Hg<sub>2</sub>PbTe<sub>4</sub>Zn (space group Pmm2) by optB88-vdW -> volume per atom 38.0 Å^3/atom
Pd<sub>2</sub>Ti (space group I4/mmm), -2% uniaxial strain parallel to [001] by PET-MAD-S 1.6 (machine-learned potential) -> frequency of the lowest Γ-point optical mode (negative values denote imaginary frequencies) 141.4 cm^-1
GeLa<sub>2</sub>MgO<sub>6</sub> (space group R-3), under 5 GPa by HSE06 -> calculated bandgap 6.08 eV
Cu<sub>3</sub>GaY<sub>2</sub> (space group Cm) by HSE06 -> calculated bandgap 0.00 eV
MgZnS2 (space group I-42d), at 4 GPa by PBEsol -> frequency of the lowest Γ-point optical mode (negative values denote imaginary frequencies) 89.07 cm^-1, one-third of the trace of the high-frequency dielectric tensor 5.024, long-wavelength index of refraction (isotropic average) 2.241, Δn (n<sub>e</sub> − n<sub>o</sub>) 0.017
GaAl2B2N5 (space group Imm2), at 4 GPa by r2SCAN -> a-axis length 2.858 Å, b-axis length 14.20 Å, lattice parameter c 4.191 Å, volumetric mass density 4.205 g cm⁻³, average nearest-neighbour interatomic distance 1.684 Å, minimum distance from N to its nearest neighbors 1.575 Å
Ga<sub>5</sub>N<sub>2</sub>Sb<sub>3</sub> (space group R3m) by PET-MAD-S 1.6 (machine-learned potential) -> c<sub>11</sub> 12.11 GPa, c<sub>12</sub> 117.9 GPa, c<sub>13</sub> 48.35 GPa, c<sub>33</sub> 140.1 GPa, c<sub>44</sub> 22.37 GPa
InLuOY<sub>2</sub> (space group P4/mmm) by r2SCAN -> ρλ product along [001] 15.90 10⁻¹⁶ Ω m²
ordered MgTe<sub>0.5</sub>Se<sub>0.5</sub> (space group P-4m2) by TPSSh (remark: doubtful: it includes the strain energy of another functional's geometry) -> formation energy referenced to the F-43m phases of MgTe and MgSe 20.58 meV atom⁻¹
F₆MoRb (space group R3̄) by r2SCAN -> calculated bandgap 0.54 eV
ordered WSi<sub>0.75</sub>Ge<sub>0.25</sub> (space group C2/m) by PBEsol (remark: doubtful: it relaxed to a cell whose proportions differ from the given one's by over 8%) -> frequency of the lowest Γ-point optical mode (negative values denote imaginary frequencies) 89.14 cm^-1, EPC constant λ 0.885, mean free path l<sub>e</sub> of conduction electrons at room temperature 2.907 nm
RuSn<sub>2</sub> (space group I4/mcm) by HISS -> volume per atom 19.0 Å^3/atom [expt.: volume = 19.37 Å³/atom (diffraction)]